* BNTe$_3$ (P321, No. 150): HSE06 (remark: without spin-orbit coupling) computed bandgap energy 0.43 eV
* Ca4(O2)F6 (P63/mmc): HSE06 computed bandgap energy 6.23 eV
* SrBrF$_5$ (P2$_1$/m, No. 11): PBE0 computed bandgap energy 6.18 eV
* ZnGaSnAs$_3$ (C222$_1$, No. 20): r2SCAN+rVV10 computed bandgap energy 0.48 eV
* Ga$_3$AlN$_4$ (Pm, No. 6): HSE06 computed bandgap energy 3.73 eV; vs measured: Al0.25Ga0.75N (alloy): optical gap 4.2 eV (film, nanostructure, 10 K, approximate absorption edge, waveguide layer in GaN quantum dot heterostructure, photoluminescence excitation)
* YOF (Pbca, No. 61): HSE06 computed bandgap energy 6.66 eV; vs measured: YOF (R-3m): band gap 7.2 eV (powder)
* Re$_2$IrGaGe$_4$ (P-4n2, No. 118): r²SCAN computed bandgap energy 0.71 eV
* Li$_2$VF$_6$ (R-3, No. 148): r2SCAN+U+rVV10 computed bandgap energy 1.50 eV
* KHI$_2$ (P2$_1$/c, No. 14): r2SCANh computed bandgap energy 4.91 eV
* Sr$_2$TmTaO$_6$ (P2$_1$/c, No. 14): HSE06 (remark: 4f levels left out) computed bandgap energy 5.51 eV
* Pb$_7$Bi$_4$Te$_{11}$Se$_2$ (P-1, No. 2): HSE06 computed bandgap energy 1.13 eV
* rocksalt RbF (Fm-3m, No. 225): r²SCAN computed bandgap energy 6.37 eV; vs measured: band gap 10.3 eV